Calculated properties

Within DFT (PBEsol), ordered GaP₀.₅As₀.₅ in P3m1 is found to have a bulk modulus B of 77 GPa. ordered Hf₀.₈Zr₀.₂C in R3̄m was studied in DFT-LDA, where its N(E) within ~0.2 eV of E_F equals 0.147 states/eV per atom. Within PET-MAD-S 1.6 (machine-learned potential), BaO₂ (barium peroxide) in Pnma (at a pressure of 4.5 GPa) is found to have a V/N of 15.6 Å³ per atom. As measured, BaO2 (I4/mmm) at ambient pressure has a volume of 16.33 Å³/atom (diffraction). Within DFT (PBEsol), Ba₃AlAs₃ in Cmce (+4.5% biaxial strain parallel to (001), zero out-of-plane strain) is found to have a m_h* (harmonic average over directions) of 1.114 m0 and an average in-plane normal stress (+ tensile, − compressive) of 3.336 GPa. Within revPBE, AuScO2 in P63/mmc (+3% biaxial strain in the (0001) plane) is found to have a m_h* (harmonic average over directions) of 0.922 m0, a strain energy of 15.53 meV/atom and an average in-plane normal stress (+ tensile, − compressive) of 5.429 GPa. ordered SnS₀.₆Se₁.₄ in P3m1 (biaxial ε_∥ = -3%, (0001) plane) was studied in r2SCAN+D3(BJ), where its strain energy equals 21.84 meV/atom and its average in-plane normal stress (+ tensile, − compressive) equals -4.808 GPa. Within r2SCAN+rVV10, Tl₄Ga₄SSe₇ in Pm (biaxial ε_∥ = +1%, (001) plane) is found to have a V/N of 27.4 Å³ per atom. Within optB88-vdW, Pd3Nb2Se8 in Pbam is found to have a formation energy of -0.60 eV per atom. D019 Ti₃Sn was studied in r2SCAN meta-GGA, where its N(E) within ~0.2 eV of E_F equals 0.996 states/eV per atom. wurtzite silicon carbide (+2.25% [11̄00]/[0001] shear strain) was studied in DFT-LDA, where its m_h* (harmonic average over directions) equals 0.703 m0. As measured, unstrained SiC (6H, P63mc) has a hole mass of 1 m_e. ordered AlAs₀.₅Sb₀.₅ in P4̄m2 was studied in DFT (PBE), where its formation energy equals -0.29 eV per atom. MnRhPdSn in F4̄3m (at a pressure of 15 GPa) was studied in DFT (PBE), where its net magnetic moment μ equals 1.03 Bohr magnetons per atom. Within HSE06@PBE, ordered Ge₀.₅Si₀.₅O₂ in C2 (biaxial ε_∥ = +0.8%, (001) plane) is found to have a theoretical energy gap of 6.44 eV. Within SevenNet-0 (machine-learned potential), MnZnSb2O7 in C2 (+1.6% uniaxial strain along [010]) is found to have a strain energy of 0.411 meV/atom and a longitudinal stress in uniaxial tension (+) or compression (−) of 0.551 GPa. Within PBEsol+D3, CdZnTe2 in P3m1 (+1.5% biaxial strain in the (0001) plane, other dimensions held) (remark: without LO-TO splitting) is found to have an ω_max(Γ) of 186 1/cm. Within GFN1-xTB (tight binding), Ga₃PAs₂ in P3m1 (biaxial ε_∥ = +1.5%, (0001) plane) is found to have a V/N of 24.0 Å³ per atom. Within PBE+D3(BJ), demicheleite-(Br) (bismuth sulfobromide) (biaxial ε_∥ = -4.5%, (100) plane) is found to have an a of 8.467 Å, a b-axis lattice constant of 3.872 Å, a unit-cell parameter c of 9.292 Å, a calculated density of 6.998 g cm⁻³, a mean distance to the closest neighbouring atom of 2.763 Å and a shortest S–neighbor distance in the first coordination shell of 2.646 Å. When BiSBr (Pnma) is measured, a = 8.02, b = 4.01, c = 9.7 Å (diffraction, on the paper's own axes). When unstrained BiSBr (Pnma) is measured, the density is 6.83 g/cm³ (298 K, X-ray). Cs₂Se (cesium selenide) in P6₃/mmc was studied in DFT (PBEsol), where its C33 equals 22.64 GPa and its C44 equals 9.39 GPa. ordered InP₀.₅As₀.₅ in P4̄m2 (+1.5% axial strain in the [001] direction) was studied in GFN1-xTB (tight binding), where its V/N equals 27.3 Å³ per atom. GeC2O6 in C222 was studied in mBJ (remark: doubtful), where its m_h* (harmonic average over directions) equals 3.073 m0. Within RPBE, TaCoRe in P3m1 is found to have a net magnetic moment μ of 0.72 Bohr magnetons per atom. Hg₁₀SSe₈Te in Cm was studied in Stillinger-Weber (force field) (remark: without LO-TO splitting), where its ω_max(Γ) equals 329 1/cm. NaSbTe₂ in P3m1 was studied in LAK, where its formation energy equals -0.42 eV per atom. Mg2CdZnO4 in P4/mmm was studied in SevenNet-l3i5 (machine-learned potential), where its bulk modulus B equals 158 GPa. A sheet of GeSe₂ (germanium diselenide) was studied in r2SCAN meta-GGA, where its ionization potential equals 5.93 eV. In4AlGaSb6 in P3m1 (-2.4% biaxial strain in the (0001) plane) was studied in DFT (PBE), where its strain along the (0001) plane normal equals 1.371 %. Ge3Si3N8 in Pm was studied in DFT (PBEsol), where its theoretical lowest direct band-gap energy E_dir equals 3.222 eV. Within PET-MAD-S 1.6 (machine-learned potential), Na₆SnWO₈ in P2 is found to have a V/N of 12.1 Å³ per atom. Within DFT (PBE), BaSrZr₂O₆ in Pmm2 is found to have a bulk modulus B of 142 GPa. Si₃Ge₂Sn in P3m1 (+3.6% biaxial strain parallel to (0001), zero out-of-plane strain) was studied in DFT (PBEsol), where its mean distance to the closest neighbouring atom equals 2.470 Å, its shortest Si–neighbor distance in the first coordination shell equals 2.428 Å and its maximum first-shell bond length around silicon equals 2.631 Å. Within PBE+D3(BJ), As₂S₃ (arsenic trisulfide) in C2/m is found to have a m_h* (harmonic average over directions) of 0.409 m0. wurtzite magnesium oxide was studied in DFT (PBE), where its bulk modulus B equals 115 GPa. When MgO (periclase, Fm-3m) is measured, the bulk modulus is 162.2 GPa (adiabatic, ultrasonic).